Task: estimate the r2SCAN result for CuTaO3 [R-3c].
Answer: volume 11.0 Å^3/atom

Task: estimate the r2SCAN result for Nb2O3BrCl3 [Pna21] (spin polarization neglected).
Answer: volume 25.0 Å^3/atom

Q: What does r2SCAN+rVV10 give for Cs2K8U5O20 [I4/mmm]?
A: The volume is 18.2 Å^3/atom.

Q: What does r2SCAN+rVV10 give for beta-zinc oxalate?
A: The volume is 10.1 Å^3/atom.

Q: What does HSE06 give for aluminum tetraoxycarbide (Al4CO4) [Cmc21]?
A: The volume is 12.4 Å^3/atom.
When Al4CO4 (Cmc21) is measured, the volume is 12.46 Å³/atom (diffraction).

Task: estimate the r2SCAN+rVV10 result for Na4BaBi2 [R-3m].
Answer: volume 32.6 Å^3/atom

Q: What does r2SCAN+rVV10 give for ThTe [Fm-3m]?
A: The volume is 31.2 Å^3/atom.
Experiment gives ThTe (Pm-3m) a volume of 28.02 Å³/atom (diffraction).

Q: What does r2SCAN give for Sc2MgRe [P4/mmm]?
A: The volume is 20.6 Å^3/atom.

Q: What does r2SCAN+rVV10 give for Ba2GeI6 [P-3]?
A: The volume is 38.9 Å^3/atom.

Q: What does r2SCAN+rVV10 give for Hg3ZrTe2Br6 [C2/m] (spin polarization neglected)?
A: The volume is 32.3 Å^3/atom.

Task: estimate the r2SCAN result for LaPtAuCd2 [I4mm].
Answer: volume 22.7 Å^3/atom

Task: estimate the r2SCAN result for RbLiWO4 [P63].
Answer: volume 18.2 Å^3/atom